Calculated properties

LDA gives strontium copper phosphide (SrCuP) [P6₃/mmc] a V/N of 20 Å3/atom.
PET-OMat-S (machine-learned potential) gives zinc-blende ZnSe [F4̄3m] (at 0.5 GPa) a V/N of 23 Å3/atom. In the lab, ZnSe (F-43m) at ambient pressure shows a volume of 22.55 Å³/atom (diffraction).
PBE gives rock-salt lead sulfide a V/N of 27 Å3/atom. In the lab, PbS (Fm-3m) shows a volume of 25.91 Å³/atom (150 K, diffraction).
r2SCAN predicts that NaCl-type barium telluride (+2% biaxial strain in the (001) plane) has a V/N of 46 Å3/atom. Experimentally, unstrained BaTe (Fm-3m) has a volume of 42.62 Å³/atom (diffraction).